Calculated properties

ordered Ba₀.₅Sr₀.₅PtPb₃ (Amm2) / r2SCAN+SOC / mean atomic volume: 29.5 A^3/atom
MgCu₂GeSe₄ (I-4) / HSE / formation enthalpy: -0.63 eV atom⁻¹
TiMnSb (P4/nmm) / LDA / DOS near E_F (about ±0.2 eV): 0.553 states/eV per atom
HgMoO₄ (I4₁/a) / vdW-DF (remark: doubtful: it includes the strain energy of another functional's geometry) / formation enthalpy: -1.82 eV atom⁻¹
CsRb2Ag3BiSb (R3m) / GGA-PBEsol / mean atomic volume: 33.8 A^3/atom
C₁₄H₆Br₂O₂ (P-1) / PET-OMat-S+D3(BJ) (machine-learned potential) / mean atomic volume: 11.6 A^3/atom; vs observed: volume 11.91 Å³/atom (100 K, diffraction)
Ba₂FeO₅ (I4mm), spiral magnetic structure, 120° turn angle / LDA / largest atomic spin magnetic moment: 1.396 μB / energy relative to the FM-initialized state: -9.060 meV per Fe atom
A15 V₃Au (Pm-3n), +1% axial strain in the [001] direction / SCAN / DOS near E_F (about ±0.2 eV): 1.539 states/eV per atom
NbAg₄ (C2/m) / HSE / computed band gap E_g: 0.00 eV
Fe6GaAl5 (Cmmm), spins alternating (001) planes / BEEF-vdW / computed band gap E_g: 0.00 eV
V₂IrNi₂Si₄ (P3m1), +2% axial strain in the [0001] direction / vdW-DF-C09 / magnetic moment per atom: 0.16 μB/atom
Ta₄Mo₃ (I4/mmm) / MS-B86bl / DOS near E_F (about ±0.2 eV): 0.833 states/eV per atom
Ti₂CoAl₅ (C2/m) / HSE / computed band gap E_g: 0.00 eV
Ti2Ni7 (C2/m) / BLYP / DOS near E_F (about ±0.2 eV): 0.972 states/eV per atom
MoO3-II (P21/m) / rev-vdW-DF2 / onset of the high-absorption region (α ≥ 10/μm): 2.921 eV / reflectivity R(λ = 589 nm): 23.38 % / refractive index at 589 nm: 2.873 / optical constant k at λ = 589 nm: 0.000 / refractive index at 193 nm: 1.832 / optical constant k at λ = 193 nm: 0.951; vs observed: MoO3 (Pnma): refractive index 2.3
LaAlP₂O₆ (R-3m), under 10 GPa pressure / mTASK (remark: doubtful) / directional harmonic mean hole mass ⟨1/m_h*⟩⁻¹: 2.627 m_e
V₂CoNi₂Si₄ (P3m1) / r2SCAN+SOC / DOS near E_F (about ±0.2 eV): 0.417 states/eV per atom / largest atomic spin magnetic moment: 0.781 μB / maximum on-site orbital magnetic moment (absolute value): 0.016 μB
InAl₂P₂Sb (Cm) / vdW-DF-cx (remark: doubtful) / directional harmonic mean hole mass ⟨1/m_h*⟩⁻¹: 0.217 m_e
Lu₂Pd₃ZnSi₄ (P-4m2) / GGA-PBEsol / second-order elastic constant C44: 53.84 GPa / ν_H: 0.345 / v_L (polycrystal): 4.829 km/s / aggregate shear-wave velocity V_S: 2.346 km/s / Debye temperature from elastic wave velocities: 309.7 K
Mg2Zn3S2Se3 (Imm2) / HSE / computed minimum direct energy gap: 2.983 eV
BaFe₄O₇ (P6₃/m) / r²SCAN (remark: not the ground state) / computed band gap E_g: 0.53 eV
antifluorite Mg₂Ge / SCAN / computed minimum direct energy gap: 1.537 eV; vs observed: smallest direct gap 1.64 eV (antifluorite, E0 transition at k = 0, tentative assignment, electroreflectance)
FeMn6Pd (Pmm2) / PBEsol+DMFT / largest local d moment surviving at long times in the paramagnet: 0.686 μB / largest instantaneous d-shell magnetic moment: 2.204 μB / quasiparticle mass enhancement factor m*/m_b: 1.728
ordered Al₀.₇₅Ga₀.₂₅O (C2) / HSE12 / computed band gap E_g: 3.56 eV
La₂Hf₂O₇ (P2₁), fixed La₂Ti₂O₇ cell / HSE / electron effective mass m*: 1.89 m_e
IrSbTe (Pmn2₁) / r²SCAN / bulk modulus B: 128 GPa
ordered Zn₀.₂₅Cd₀.₅Hg₀.₂₅S (I-42m) / r²SCAN / mean atomic volume: 24.0 A^3/atom
MgPb₃S₂SeTe (I4mm), -0.8% axial strain in the [110] direction / HSE / onset of the high-absorption region (α ≥ 10/μm): 2.051 eV / reflectivity R(λ = 589 nm): 41.07 % / refractive index at 589 nm: 4.485 / optical constant k at λ = 589 nm: 0.600 / refractive index at 193 nm: 1.386 / optical constant k at λ = 193 nm: 1.943
WMoIrRh (Pmmm) / r²SCAN / mean atomic volume: 14.7 A^3/atom
Ir₂PbGa₂ (P6₃/mmc) / HSE / formation enthalpy: -0.20 eV atom⁻¹
H₂InCl₅ (P1), fixed H₂GaCl₅ cell / HSE06+D3 / avg. NN distance r_NN: 1.766 Å / avg. NN distance at the In site (4 neighbors): 2.400 Å
TaMo3S5Te3 (P3m1) / r2SCAN+D3(BJ) / DOS near E_F (about ±0.4 eV): 0.212 states/eV per atom